Computed values

[HSE06@PBE] GeZrO4 (Cmmm): computed min. direct gap = 3.210 eV
[HSE06] tetradymite-type Sb₂SeTe₂ (R3̄m), freestanding sheet, 1 monolayer: computed min. direct gap = 1.278 eV; vs lab value: bulk Sb2SeTe2 (R-3m): band gap 0.34 eV (296 K, optical transmission)
[PBE] Al2NP (P3m1), (11-20) surface, 5.2 Å film: computed min. direct gap = 1.635 eV
[PBEsol] Sb2 Se1 Sn2 Te4(010) slab (Cm), 6.1 Å thin film: computed min. direct gap = 0.525 eV
[PBE] Ge1 Si4 Sn1 (P3m1): computed min. direct gap = 0.259 eV
[HSE06] MgZn2O3, (010) film, about 15 Å thick ({110} on the underlying cubic axes), with Cd for the outermost Zn: computed min. direct gap = 2.305 eV
[HSE06] Bi1 Cl4 Li1 (C2/m), freestanding sheet, 2-layer stack: computed min. direct gap = 4.044 eV
[r²SCAN] As2 Hf3 S3(101̄0) slab (P6̄2m), 6.2 Å thin film: computed min. direct gap = 0.394 eV
[PBE0@PBE] Li1 N3 Si2(110) slab (Cmc2₁), 13.8 Å thin film: computed min. direct gap = 6.047 eV
[LDA] ordered CdSe₀.₅Te₀.₅(112̄0) slab (P3m1), 6.8 Å thin film: computed min. direct gap = 1.851 eV
[HSE06@PBE] ordered MoSe₁.₅Te₀.₅ (Cm), freestanding sheet, 2-layer stack: computed min. direct gap = 1.540 eV; vs lab value: MoSe1.5Te0.5 (alloy, P63/mmc): optical gap 1.42 eV (1 layer, photoluminescence peak)
[PBEsol] thenardite (sodium sulphate) (Fddd), (001)-oriented surface, 9.3 Å thin film: computed min. direct gap = 4.845 eV
[PBE0@PBE] Al1 B1 N2(100) slab (Pmn2₁), 9.9 Å thin film: computed min. direct gap = 4.782 eV
[HSE06@PBE] ordered AlP₀.₅As₀.₅(112̄0) slab (P3m1), 7.8 Å thin film: computed min. direct gap = 2.486 eV
[HSE06@PBE] C1 Ge1 Si4 (P1̄): computed min. direct gap = 1.159 eV
[LAK] MgO (Fm-3m), (110) surface, 4.5 Å film: computed min. direct gap = 1.756 eV; vs lab value: bulk MgO (Fm-3m): band gap 7.77 eV
[HSEsol] Sr2TiSnO6 (I4/m): computed min. direct gap = 4.587 eV
[LDA] F1 H3 Na4(110) slab (P4/mmm), 4.8 Å thin film: computed min. direct gap = 3.163 eV
[HSE06@PBE] platinum monosulfide, slab model of the (101) surface, t ≈ 9 Å, outermost S atoms replaced with Se: computed min. direct gap = 0.995 eV
[HSE06@PBE] HgZnS2 (R3m), (11-20) surface, 5.9 Å film: computed min. direct gap = 2.534 eV
[LAK] O1 Rb1 (Immm): computed min. direct gap = 2.202 eV
[HSE06@PBE] HgZnSSe (R3m): computed min. direct gap = 1.209 eV
[HSE06@PBE] sodium bismuth sulfide(112̄0) slab (R3̄m), 8.1 Å thin film: computed min. direct gap = 2.694 eV; vs lab value: NaBiS2 (alloy, Fm-3m): band gap 1.4 eV (nanostructure, optical absorption)
[PBE+D3] In2GaP3 (P3m1), (11-20) surface, 4.1 Å film: computed min. direct gap = 2.096 eV